1. diamond cubic silicon: AM05 cell volume per atom 20.4 Å³ per atom; vs experimental value: volume 20.02 Å³/atom (diffraction)
2. Ni₂PtPdTi₄Si₄ (Pm): DFT (PBE) cell volume per atom 14.1 Å³ per atom
3. hexagonal FeGe (P6/mmm), (10-10) surface, 15.6 Å film: PET-OMat-S (machine-learned potential) surface energy 1.25 J m-2
4. Mg2AgAu (P4/mmm): DFT (PBEsol) calculated density 8.430 g/cm^3, mean nearest-neighbor separation 2.828 Å, mean Au–neighbor distance (8 nearest neighbors) 2.828 Å, mean Ag–neighbor distance (8 nearest neighbors) 2.828 Å